Formula & Space group & Case & Method & Remark & Result & experimental value \\
\hline
SrCaF4 & #166 & - & GGA-PBEsol & - & formation energy -3.95 eV per atom & - \\
WAlN2 & #156 & - & PET-MAD-S 1.6 (machine-learned potential) & without LO-TO splitting & highest zone-center phonon frequency 711 cm⁻¹ & - \\
BaFe2PbO6 & #123 & - & GGA-PBEsol & - & net magnetic moment 0.71 μB per atom & - \\
LiSnNO & Pca21 & - & GGA-PBE & - & calculated smallest direct gap 1.571 eV & - \\
Ta4FeS8 & F-43m & - & PET-OMat-S (machine-learned potential) & without LO-TO splitting & highest zone-center phonon frequency 409 cm⁻¹ & - \\
NiAg & R-3m & - & GGA-PBEsol & - & density of states within about 0.2 eV of the Fermi level 0.988 states/eV per atom; mean Fermi velocity 3.187 10⁵ m/s; spin polarisation near the Fermi level -41.46 %; largest spin moment on one atom 0.234 μB & - \\
GaTe & - & two-dimensional structure, uniaxial ΔL/L_0 = +6% along the in-plane direction orthogonal to a shortest lattice vector & WC & - & calculated band gap 1.00 eV & - \\
Ba3P4 & #43 & - & r²SCAN & - & volume 30.3 Å³ per atom & volume 29.74 Å³/atom (diffraction) \\